First-principles data

## Cd1 K2 S4 Sn1 (space group I-42m)
r2SCAN results
volume per atom: 25.7 Å³/atom

## stannite-type Cu2ZnSiTe4, (100)-plane biaxial strain: +2.4%, cell clamped out of plane
PBEsol results
elastic strain energy: 11.38 meV per atom
direction-averaged in-plane stress σip (positive for tension): 2.769 GPa

## Ca2 O3 Sr1 (space group P-3m1), under an applied pressure of 6 GPa
PBEsol results
calculated minimum direct band gap: 3.493 eV

## H1 K1 Se1 (space group R3m)
PBEsol results
me*: 0.31 m0

## Nb5 Ti1 (space group Cmmm), under an applied pressure of 10 GPa
LDA results
density of states within about 0.2 eV of the Fermi energy: 1.514 states/eV per atom

## strontium orthostannate (space group Cmce), biaxially strained by -3% in the (100) plane
rigid-ion Morse (force field) results
remark: doubtful
lowest Γ-point phonon frequency excluding acoustic modes (imaginary reported as negative): 82.27 cm⁻¹

## Cu2 Ni1 Sr1 (space group R-3m)
PBEsol results
lowest Γ-point phonon frequency excluding acoustic modes (imaginary reported as negative): 69.61 cm⁻¹
basal-plane resistivity due to electron-phonon scattering at 300 K: 5.790 μΩ·cm
c-axis ρe-ph at 300 K: 20.47 μΩ·cm
λ: 0.156
electron MFP at 300 K: 17.77 nm

## ordered CaHf0.5Zr0.5P2 (space group P2/m)
PBEsol results
ρ_calc: 4.843 g/cm^3
average nearest-neighbor distance ⟨dNN⟩: 2.680 Å
a-axis lattice constant: 6.570 Å
unit-cell parameter b: 3.788 Å
c-axis length: 6.883 Å
β (conventional cell): 108.5 degrees

## magnesium germanium phosphide (space group P-4m2)
LDA results
remark: doubtful: the gap is so narrow that the bands may be crossed or inverted
calculated band gap Eg: 0.11 eV
observed: MgGeP2 (sphalerite, F-43m): band gap = 2.0 eV

## Fe2 Mn1 Ni3 (space group P4/mmm)
HSE06 results
remark: doubtful: the result may have an error that comes from the set-up or the analysis; without LO-TO splitting
highest-frequency Γ mode without LO–TO splitting: 282 cm⁻¹

## ordered CdS0.2Se0.4Te0.4 (space group I4mm)
r2SCAN results
density of states within about 0.2 eV of the Fermi energy: 0.121 states/eV per atom

## Pt2Al3 (space group P-3m1)
RPA@r²SCAN results
ΔEf: -1.03 eV/atom
observed: formation enthalpy = -475 kJ/mol (quoted from the de Boer and Pretorius compilations)